PBEsol predicts that O3 Pb1 Sn1 [#99] has a volume of 14 Å³ per atom. In experiments on O3 Pb1 Sn1 (Fd-3m), the volume is 15.39 Å³/atom (diffraction).